crystal & space group & theory & result & lab value \\
\hline
CaMn2O4 & Pbcm & rev-vdW-DF2 & volume 10.8 Å³/atom & volume = 10.82 Å³/atom (20 K, diffraction) \\
Co-Al compound Co₂Al₅ & #194 & DFT (r2SCAN) & longitudinal wave velocity vl 7.72 km s⁻¹; shear wave velocity 4.62 km s⁻¹; T_Debye 638 K & Debye temperature = 601 K (single crystal, calorimetric, relaxation calorimetry) \\
silicon tetraiodide & #205 & vdW-DF3-opt2 & E_form -0.31 eV/atom & formation enthalpy = -47.6 kcal/mol (298 K) \\
vanadium germanide V₅Ge₃ & #140 & rVV10 & spin magnetic moment of V 0.00 μB & - \\
C14 TiCr₂ & - & r²SCAN+rVV10 & unit-cell parameter a 4.845 Å; c-axis lattice parameter 7.766 Å & a = 4.942, c = 7.992 Å (powder XRD) \\
BaV6O11 & P63/mmc & r²SCAN+rVV10 & unit-cell parameter a 5.790 Å; c-axis lattice parameter 13.174 Å & - \\
Ce3Al & P63/mmc & LAK & E_form -0.24 eV/atom & formation enthalpy = -22 kcal/mol (298 K) \\
C15 NdPt₂ & - & DFT-PBEsol & volume 19.0 Å³/atom & volume = 18.98 Å³/atom (diffraction) \\